compound, space group, case, functional, result, expt.
NiSb3, Im-3, "Fe substituting for Ni, 12.5% Fe", PBE, lattice constant a 9.230 Å; mean distance from the doped site to its 6 nearest neighbours 2.545 Å; change in volume per atom -0.813 %, -
GeMgSSe, Pmm2, "Sb(Ge), 1 of 8 replaced", PBE, lattice constant a 3.879 Å; lattice constant b 5.550 Å; lattice constant c 3.905 Å; mean distance from the doped site to its 6 nearest neighbours 2.816 Å; change in volume per atom 1.214 %, -
CuCdMg4O6, P2/m, -, LDA, lattice constant a 5.261 Å; lattice constant b 2.962 Å; lattice constant c 7.539 Å; β of the conventional cell 94.69 °, -
palladium dibromide, C2/c, "Te(Br), 6.25% Te substitution", PBE+D3(BJ), lattice constant a 12.41 Å; lattice constant b 3.976 Å; lattice constant c 6.732 Å; mean distance from the doped site to its 2 nearest neighbours 2.533 Å; change in volume per atom -1.403 %, -
NbTa2CN2, Amm2, "Zr(Ta), 12.5% Zr substitution", PBEsol, lattice constant a 2.922 Å; lattice constant b 9.198 Å; lattice constant c 5.185 Å; mean distance from the doped site to its 6 nearest neighbours 2.228 Å; change in volume per atom 1.284 %, -
SnTiS4, C2/m, -, PBE+D3(BJ), lattice constant a 12.67 Å; lattice constant b 3.523 Å; lattice constant c 6.246 Å; density 3.991 g/cm³; mean distance to the nearest neighbour 2.467 Å; β of the conventional cell 118.4 °, -
anatase titania, I41/amd, -, PBEsol, lattice constant a 3.770 Å; lattice constant c 9.552 Å, "a = 3.79, c = 9.51 Å (anatase)"
wurtzite aluminium phosphide, P63mc, "Se(P), 1 of 18 replaced", r2SCAN, lattice constant a 3.881 Å; lattice constant c 6.319 Å; mean distance from the doped site to its 4 nearest neighbours 2.520 Å; change in volume per atom 0.548 %, -
Ba2BiTaO6, C2/m, -, PBE, lattice constant a 10.51 Å; lattice constant b 6.087 Å; lattice constant c 6.146 Å; density 7.857 g/cm³; mean distance to the nearest neighbour 2.181 Å; β of the conventional cell 125.2 °, -
BiSbSeTe2, Cm, -, r2SCAN, lattice constant a 21.36 Å; lattice constant b 4.278 Å; lattice constant c 7.426 Å; density 6.567 g/cm³; mean distance to the nearest neighbour 2.915 Å; β of the conventional cell 97.59 °, -
TiHf4N5, C2/m, -, PBEsol, lattice constant a 10.43 Å; lattice constant b 3.143 Å; lattice constant c 7.697 Å, -
Cd3HgS2Se2, P3m1, "Cu(Cd) (next to 4 Se), 1 of 12 replaced", PBEsol, lattice constant a 4.185 Å; lattice constant c 13.77 Å; mean distance from the doped site to its 4 nearest neighbours 2.399 Å; change in volume per atom -2.226 %, -
ZrHfN2, Pmma, "Cl(N) (next to 4 Hf and 2 Zr), 1 of 16 replaced", PBEsol, lattice constant a 5.487 Å; lattice constant b 3.165 Å; lattice constant c 5.487 Å; mean distance from the doped site to its 6 nearest neighbours 2.446 Å; change in volume per atom 2.842 %, -
PdRuLa7Te2, Cm, -, LDA, lattice constant a 18.79 Å; lattice constant b 4.004 Å; lattice constant c 9.791 Å; β of the conventional cell 120.3 °, -
ZrHfSeTe3, P3m1, -, PBE+D3(BJ), lattice constant a 3.834 Å; lattice constant c 25.70 Å, -
PdNiSi, F-43m, -, PBE, lattice constant a 5.539 Å; density 7.550 g/cm³; mean distance to the nearest neighbour 2.399 Å; shortest distance between two atoms 2.399 Å, -
AlNaAsI, Fmmm, -, PBE, lattice constant a 6.911 Å; lattice constant b 11.09 Å; lattice constant c 11.72 Å; density 3.725 g/cm³; mean distance to the nearest neighbour 2.771 Å; shortest distance between two atoms 2.438 Å, -
SnSi2, I-4m2, "As(Si) (next to 4 Si), 25% As substitution", PBE, lattice constant a 4.321 Å; lattice constant c 16.77 Å; mean distance from the doped site to its 4 nearest neighbours 2.474 Å; change in volume per atom 3.635 %, -
Al2YLaO6, R32, "Sc(Y), 1 of 4 replaced", PBE, lattice constant a 5.348 Å; lattice constant c 13.00 Å; mean distance from the doped site to its 3 nearest neighbours 2.143 Å; change in volume per atom -0.553 %, -
sinoite (disilicon dinitride oxide), -, -, PBEsol, lattice constant a 8.931 Å; lattice constant b 5.521 Å; lattice constant c 4.868 Å, "a = 8.872, b = 5.492, c = 4.849 Å (diffraction, on the paper's own axes)"
TaMoSSe3, P3m1, "As substituting for Se (site 2 of 3), under +1% of biaxial strain in the (0001) plane, 16.7% As", PBE+D3(BJ), lattice constant a 3.356 Å; lattice constant c 12.51 Å; mean distance from the doped site to its 3 nearest neighbours 2.718 Å; change in volume per atom 0.438 %, -
ZnCdLi2F6, R3, "Pb(Li) (3-fold site), 1 of 8 replaced", PBEsol, lattice constant a 5.443 Å; lattice constant c 14.03 Å; mean distance from the doped site to its 3 nearest neighbours 2.340 Å; change in volume per atom 7.976 %, -
InCuAgPt, Pmmm, "Au(Pt), 25% Au substitution", PBE, lattice constant a 4.019 Å; lattice constant b 4.001 Å; lattice constant c 4.185 Å; mean distance from the doped site to its 12 nearest neighbours 2.899 Å; change in volume per atom 1.389 %, -
SrSnF4, R-3m, -, PBEsol, lattice constant a 4.091 Å; lattice constant c 19.91 Å, -